{"formula": "tetragonal Li2SrTa2O7", "sg": "I4/mmm", "case": "biaxial ε∥ = +2.4%, (001) plane", "xc": "PBE", "remark": "without LO-TO splitting", "highest optical phonon frequency at Γ [cm-1]": 778}
{"formula": "galena (lead sulfide)", "sg": "Fm-3m", "case": "under 6 GPa", "xc": "r2SCAN", "remark": "without LO-TO splitting", "highest optical phonon frequency at Γ [cm-1]": 108, "experimental value": "PbS (Fm-3m) at ambient pressure: highest zone-centre phonon 65.04 cm⁻¹ (300 K, zone-centre TO phonon)"}